First-principles data

DFT (PBEsol) run on ordered Cs0.5Rb0.5PbI3 in Pmn21, orthorhombic finished: transverse elastic wave velocity in the polycrystal = 1.083 km/s, Debye temperature from elastic wave velocities = 102.9 K
HSE06 hybrid DFT run on Na2Al2OSe3 in C2, monoclinic finished: transverse elastic wave velocity in the polycrystal = 2.196 km/s, Debye temperature from elastic wave velocities = 260.0 K
DFT (PBEsol) run on ordered Cs0.5K0.25Rb0.25CaSb in I4mm, tetragonal finished: transverse elastic wave velocity in the polycrystal = 1.587 km/s, Debye temperature from elastic wave velocities = 153.7 K
HSE06 hybrid DFT run on YLaSi2 in Amm2, orthorhombic finished: transverse elastic wave velocity in the polycrystal = 3.370 km/s, Debye temperature from elastic wave velocities = 386.4 K
DFT (PBEsol) run on PtNi2Co3 in P4/mmm, tetragonal finished: transverse elastic wave velocity in the polycrystal = 3.168 km/s, Debye temperature from elastic wave velocities = 467.8 K
PET-OMat-S (machine-learned potential) run on Li2MgBr2Cl2 in Cmmm, orthorhombic finished: transverse elastic wave velocity in the polycrystal = 1.910 km/s, Debye temperature from elastic wave velocities = 226.4 K
DFT-LDA run on Ga2S2Te in Cc finished: transverse elastic wave velocity in the polycrystal = 2.099 km/s, Debye temperature from elastic wave velocities = 239.7 K
MACE-MPA-0 (machine-learned potential) run on La5LuBi2O6 in Cm, monoclinic finished: transverse elastic wave velocity in the polycrystal = 1.834 km/s, Debye temperature from elastic wave velocities = 217.1 K
DFT (PBEsol) run on ordered LiGaSe0.5Te1.5 in C2, monoclinic finished: transverse elastic wave velocity in the polycrystal = 1.723 km/s, Debye temperature from elastic wave velocities = 189.8 K
PET-OMat-S (machine-learned potential) run on Cd2MgZn3Te6 in P1, triclinic finished: transverse elastic wave velocity in the polycrystal = 1.804 km/s, Debye temperature from elastic wave velocities = 188.1 K
DFT (PBEsol) run on YSc2In3S6 in C2/m, monoclinic finished: transverse elastic wave velocity in the polycrystal = 2.595 km/s, Debye temperature from elastic wave velocities = 304.0 K
PET-MAD-S 1.6+D3(BJ) (machine-learned potential) run on Ra4Sr2Se3S3 in C2 finished: transverse elastic wave velocity in the polycrystal = 1.996 km/s, Debye temperature from elastic wave velocities = 203.9 K
HSE06 hybrid DFT run on LaYCuGe in Amm2, orthorhombic finished: transverse elastic wave velocity in the polycrystal = 2.317 km/s, Debye temperature from elastic wave velocities = 262.8 K
DFT (PBEsol) run on ordered Hg0.25Zn0.75Se0.75Te0.25 in Pmm2, orthorhombic finished: transverse elastic wave velocity in the polycrystal = 1.913 km/s, Debye temperature from elastic wave velocities = 217.6 K
MACE-MPA-0 (machine-learned potential) run on YScPt4Zn6 in Immm finished: transverse elastic wave velocity in the polycrystal = 2.141 km/s, Debye temperature from elastic wave velocities = 277.9 K
PBEsol+U+D3(BJ)-ATM run on ZnGa2Te2Se2 in C2, monoclinic finished: transverse elastic wave velocity in the polycrystal = 2.084 km/s, Debye temperature from elastic wave velocities = 233.9 K
PET-OMAD-S (machine-learned potential) run on ScAlRu2 in Fm-3m finished: transverse elastic wave velocity in the polycrystal = 2.935 km/s, Debye temperature from elastic wave velocities = 401.3 K
HSEsol+SOC run on yttrium niobate (YNbO4) in P2/c, monoclinic finished: transverse elastic wave velocity in the polycrystal = 3.682 km/s, Debye temperature from elastic wave velocities = 537.2 K
DFT (PBEsol) run on Hf4Nb4NiPd3 in I4mm finished: transverse elastic wave velocity in the polycrystal = 2.213 km/s, Debye temperature from elastic wave velocities = 285.9 K
DFT (PBEsol) run on BaPbCdO2Cl2 in Cm, monoclinic finished: transverse elastic wave velocity in the polycrystal = 1.649 km/s, Debye temperature from elastic wave velocities = 195.0 K
r2SCAN meta-GGA run on NaCl-type gallium(III) nitride finished: transverse elastic wave velocity in the polycrystal = 4.723 km/s, Debye temperature from elastic wave velocities = 736.9 K; vs observed: GaN (P63mc): transverse speed of sound 4.444 km/s (single crystal, average of measured single-crystal elastic constants); GaN (wurtzite, P63mc): Debye temperature 600 K
DFT (PBEsol) run on TiV3C4 in Pmm2, orthorhombic finished: transverse elastic wave velocity in the polycrystal = 3.799 km/s, Debye temperature from elastic wave velocities = 563.9 K
DFT (PBEsol) run on Cd3Nb2O8 in C2/m, monoclinic finished: transverse elastic wave velocity in the polycrystal = 2.379 km/s, Debye temperature from elastic wave velocities = 329.4 K
PET-MAD-S 1.6 (machine-learned potential) run on BaSr2Pd6Sn3 in C2/m, monoclinic finished: transverse elastic wave velocity in the polycrystal = 1.858 km/s, Debye temperature from elastic wave velocities = 212.5 K